Simulation summary

Pb4SnSe5 in Immm / GGA-PBEsol / volume 28.0 Å³ per atom
Cs2BaCd2O4 in C2/m / SevenNet-l3i5 (machine-learned potential) / volume 24.0 Å³ per atom
Fe5Co4 in No. 139 / EAM (force field) / volume 11.4 Å³ per atom
InSbSe3 in Cmc21 / HSE06+D3 / volume 26.9 Å³ per atom
Cr12Ga2Sn in No. 87 / HSE06 hybrid DFT / volume 12.0 Å³ per atom
CaAg2GeF8 in No. 65 / HSE06 hybrid DFT / volume 16.3 Å³ per atom
RuBiPb in Fdd2 / r2SCAN meta-GGA / volume 24.4 Å³ per atom
Sr2SiO4 in No. 70 / r2SCAN meta-GGA / volume 15.2 Å³ per atom
Al4GaSb3Se3 in No. 25 / r2SCAN meta-GGA / volume 28.3 Å³ per atom
HfCo2BSi in No. 107 / HSE06 hybrid DFT / volume 11.4 Å³ per atom
Au2Ag3 in No. 12 / GGA-PBEsol / volume 16.8 Å³ per atom
NiRh3Ag2Cu6 in No. 107 / r2SCAN meta-GGA / volume 13.1 Å³ per atom
Sc5IrNi4 in No. 123 / r2SCAN meta-GGA / volume 15.8 Å³ per atom
WSe3 in No. 11 / rVV10 / volume 21.6 Å³ per atom
Pt5PdCo6 in No. 71 / EAM (force field) / volume 12.9 Å³ per atom
Sr5SSe4 in No. 139 / r2SCAN meta-GGA / volume 30.2 Å³ per atom
Mg8Pt4Pd2ZnIn in No. 10 / HSE06 hybrid DFT / volume 16.5 Å³ per atom
MgHgZn2Te3Se in P1 / GGA-PBEsol / volume 29.1 Å³ per atom
YScVAsO8 in No. 119 / GGA-PBEsol / volume 12.4 Å³ per atom
Ta2Ge in No. 140 / r2SCAN+D3(BJ) / volume 16.5 Å³ per atom
Y3ScGeBiTe2 in No. 6 / r2SCAN meta-GGA / volume 28.2 Å³ per atom
Ti7Ni3 in No. 186 / EAM (force field) / volume 16.0 Å³ per atom
Co3Ga4 in No. 12 / MACE-MPA-0 (machine-learned potential) / volume 13.2 Å³ per atom
CoNi4 in No. 87 / MEAM (force field) / volume 11.0 Å³ per atom
Co2WSi2 in No. 69 / HSE06 hybrid DFT / volume 12.0 Å³ per atom
antifluorite Mg2Si / r2SCAN0 / volume 20.9 Å³ per atom; vs observed: volume 21.22 Å³/atom (diffraction)
Pb2TeO5 in No. 12 / r2SCAN meta-GGA / volume 17.6 Å³ per atom; vs observed: Pb2TeO5 (Cc): volume 14.62 Å³/atom (diffraction)
NiCuTe in No. 129 / r2SCAN+rVV10 / volume 15.7 Å³ per atom
W2Al5 in No. 127 / r2SCAN+D3(BJ)-ATM / volume 16.1 Å³ per atom
CdTiTeO6 in No. 149 / MACE-MPA-0+D3(BJ) (machine-learned potential) / volume 12.4 Å³ per atom
Ir2CuZn3 in No. 10 / r2SCAN+D3(BJ) / volume 13.0 Å³ per atom
CaLaCo4P4 in No. 123 / r2SCAN meta-GGA / volume 15.0 Å³ per atom